Computed values

ordered GaP0.5As0.5 (Ima2) | PBE | formation energy -0.40 eV per atom
MgCdAl4O8 (F-43m) | LDA (remark: doubtful: it includes the strain energy of another functional's geometry) | formation energy -2.99 eV per atom
Lu2O3 (R3m) | r2SCAN | volume 14.2 Å³ per atom [experiment: Lu2O3 (I213): volume = 14.02 Å³/atom (diffraction)]
Hf2CoNi2Si4 (Imm2), pressure: 3 GPa | PBE | density of states within about 0.2 eV of the Fermi level 0.662 states/eV per atom
ordered Ta1.5Nb1.5VN4 (P3m1), uniaxially strained by -2% along [11-20] | PBEsol | density of states within about 0.4 eV of the Fermi level 0.126 states/eV per atom | energy relative to the unstrained cell 7.397 meV/atom | uniaxial stress, positive in tension -11.85 GPa
Ba2PbSnO6 (Fm-3m) | PBE | density 7.416 g/cm³ | mean distance to the nearest neighbour 2.283 Å | lattice constant a 8.545 Å | mean distance from the Pb site to its 6 nearest neighbours 2.186 Å
CoCrS2Br2, 2D sheet, under an in-plane biaxial strain of +1% | PBEsol | net magnetic moment 0.49 μB per atom
rutile GeO2 (P42/mnm) | HSE06 | calculated smallest direct gap 3.030 eV [experiment: band gap = 4.68 eV (rutile)]